Compound; Symmetry; Theory; V/N [A^3/atom]; observed
PdSbTe; P213; r²SCAN; 24.1; volume = 23.27 Å³/atom (diffraction)